Computed values

formula, symmetry, system, theory, remark, result, experiment
PtNi2Ga, I-4m2, -, HSE06, -, density of states N(E) averaged over approximately E_F ± 0.2 eV 0.298 states/eV per atom; spin polarization P close to the Fermi level -6.00 %; largest atomic spin magnetic moment 1.060 μB, -
KBeSb, P-6m2, -, PBEsol, -, volume per atom 27 Å³/atom, -
orthorhombic Cu2CdGeS2Se2, Fmm2, -, r²SCAN, -, volume per atom 21 Å³/atom, -
tetragonal RbInS2, I-4m2, in the unit cell of KInS2, r²SCAN, -, mean NN distance 2.692 Å; average Rb-site bond length (8 nearest neighbors) 3.365 Å, -
rhombohedral MgSe, R3m, -, PBEsol, -, volume per atom 26 Å³/atom, -
cubic Pd7Ni, Fm-3m, -, EAM (force field), -, G_VRH 52.30 GPa; E_VRH 143.8 GPa; stiffness matrix element C11 231.5 GPa; stiffness matrix element C12 171.8 GPa; stiffness matrix element C44 76.16 GPa; ν_VRH 0.375, -
rhombohedral CdLaLuSiO6, R3, -, PBEsol, -, formation energy per atom -2.8 eV/atom, -
cubic TiRu2Si, Fm-3m, -, WC, -, density of states N(E) averaged over approximately E_F ± 0.2 eV 0.032 states/eV per atom, -
monoclinic ordered CuAlS1.5Te0.5, C2, -, MVS, -, directional harmonic mean hole mass ⟨1/m_h*⟩⁻¹ 0.641 m_0, -
cubic MgRhZnGa, F-43m, -, HSE12s, -, theoretical band gap 0.0 eV, -
wurtzite ZnTe, P6_3mc, biaxially strained by -1.2% in the (10-10) plane, DD-r2SCANH, -, theoretical band gap 2.6 eV, "ZnTe (P63mc): band gap = 2.3 eV (nanostructure, micro-photoluminescence of single nanowires at room temperature)"
α-YC2, -, biaxially strained by +1% in the (001) plane, WC+SOC, -, density of states N(E) averaged over approximately E_F ± 0.2 eV 0.264 states/eV per atom; mean magnitude of the group velocity on the Fermi surface 9.129 10⁵ m/s, -
orthorhombic InGaTeS2, Cmc2_1, -, HSE06+D3(BJ), -, theoretical band gap 1.9 eV, -
rhombohedral SrWO4, R-3m, -, MACE-MPA-0 (machine-learned potential), -, volume per atom 13 Å³/atom, -
orthorhombic ordered VZr0.5Ti0.5N2, Cmmm, -, vdW-DF-C09, not the ground state; doubtful: it includes the strain energy of another functional's geometry, formation energy per atom -1.8 eV/atom, -
cubic AlN, Fm-3m, under +1.2% shear between [110] and [001], AM05, -, ΔE vs. the undeformed cell 1.169 meV per atom; tangential stress 3.737 GPa, -
MnCo2Sn3, Cmmm, -, PBEsol, -, formation energy per atom -0.1 eV/atom, -
BiSb3SeTe5, Cm, -, rVV10, -, formation energy per atom -0.2 eV/atom, -
VWMoSi6, Fmm2, -, r²SCAN, -, λ_ep 0.211; electron mean free path at 300 K 10.27 nm, -
monoclinic AsSbSeTe2, C2/m, -, HSE12s, -, theoretical band gap 0.5 eV, -
trigonal Cs3F2Cl, P-3m1, -, PBEsol, -, stiffness matrix element C33 31.11 GPa; stiffness matrix element C44 13.63 GPa; ν_VRH 0.312; polycrystalline longitudinal sound velocity 2.789 km/s; S-wave velocity of the polycrystalline material 1.458 km/s; Debye temperature (elastic) 155.4 K, -
Be3N2, P63/mmc, +1.2% biaxial strain in the (0001) plane, HSE06, -, theoretical band gap 4.7 eV, "Be3N2 (Ia-3): band gap = 3.8 eV (film, ellipsometry)"
Au4CuGaAs, P4/mmm, -, r2SCAN-L, -, volume per atom 18 Å³/atom, -
trigonal ordered Mg0.5Zn0.5S, P3m1, [1-100] axis strained uniaxially by +1%, vdW-DF-cx, -, ΔE vs. the undeformed cell 0.366 meV per atom; uniaxial tensile stress (negative in compression) 0.584 GPa, -